formula	symmetry	case	method	remark	result	experiment
Ta4Ni3	P6/mmm, No. 191	-	PBEsol	without LO-TO splitting	highest Γ-point phonon frequency 333 cm-1	-
HgMn3S2Te2	R3m, No. 160	-	MACE-MPA-0 (machine-learned potential)	-	C44 11.81 GPa; ν_H 0.318; longitudinal sound velocity v_l (polycrystalline) 3.314 km s⁻¹; transverse wave speed c_T in a polycrystalline solid 1.711 km s⁻¹; θ_D from elastic constants 186.9 K	-
TaNi2Zn3	P4/mmm, No. 123	-	PBEsol	-	density of states within about 0.2 eV of the Fermi energy 0.493 states/eV per atom	-
ordered Sn0.5Si0.5O2	P312, No. 149	biaxially strained by +3% in the (0001) plane	r2SCAN	-	conduction-band effective mass 0.65 m_e	-
FeCoPd4Ni10	C2/m, No. 12	under uniaxial strain of +1% in the [010] direction	PBEsol	-	net magnetization 0.74 μB/atom	-
RhPdO2	R-3m	-	HSE06	-	density of states within about 0.2 eV of the Fermi energy 0.090 states/eV per atom	-
ordered AlP0.625As0.375	Amm2, No. 38	Amm2 ordered phase, 38% dissimilar pairs	MACE-MPA-0 (machine-learned potential)	-	ΔE_f -0.58 eV atom⁻¹	-
CoNi2InSb	P3m1, No. 156	-	PBEsol	-	cell volume per atom 15.1 Å3/atom	-
A15 triniobium aluminide	-	pressure: 4.5 GPa	PBEsol	-	computed VBM–CBM gap 0.00 eV	Nb3Al (Pm-3n) at ambient pressure: band gap = 0 eV (a metal, no gap)
In4AlP4Sb	R3m	+0.5% uniaxial strain along [0001]	GFN1-xTB (tight binding)	-	cell volume per atom 26.5 Å3/atom	-
Mg2Sc2Ti	I4/mmm	-	revTPSS	-	density of states within about 0.2 eV of the Fermi energy 0.816 states/eV per atom	-
ZnAl2SnN4	Cm	-	PET-OMat-S (machine-learned potential)	-	Hill-averaged shear modulus G_H 87.42 GPa; VRH Young's modulus 221.7 GPa; ω_max(Γ) of the simulation cell 684.9 cm-1; total energy minus that of the Pm configuration in which 46% of pairs are unlike -23.18 meV atom⁻¹; ν_H 0.268; longitudinal sound velocity v_l (polycrystalline) 7.417 km s⁻¹	-
La3Ni2Sn7	Cmmm, No. 65	under uniaxial strain of -2.4% in the [010] direction, other dimensions fixed	SevenNet-0 (machine-learned potential)	-	elastic strain energy 4.516 meV atom⁻¹; stress along the uniaxial loading direction (positive for tension) -2.470 GPa	-
KBaAgHfS4	P-42c, No. 112	-	LAK	-	onset of the high-absorption region (α ≥ 10/μm) 3.446 eV; reflectance at 589 nm 16.86 %; real part of the complex refractive index at 589 nm 2.393; absorption index k at 589 nm 0.004; real part of the complex refractive index at 193 nm 1.994; absorption index k at 193 nm 1.278	-
Ta4Nb3W	P4/mmm, No. 123	-	r2SCAN	-	density of states within about 0.2 eV of the Fermi energy 1.221 states/eV per atom	-
LaMnNP	P4/nmm	-1.5% biaxial strain in the (001) plane	r2SCAN	-	density of states within about 0.2 eV of the Fermi energy 0.131 states/eV per atom; spin polarization P close to the Fermi level 25.65 %; max. atomic spin moment m_s 1.970 Bohr magnetons; μ_orb of the most magnetic element 0.011 Bohr magnetons; elastic strain energy 7.427 meV atom⁻¹; mean in-plane stress (negative in compression) -5.460 GPa	-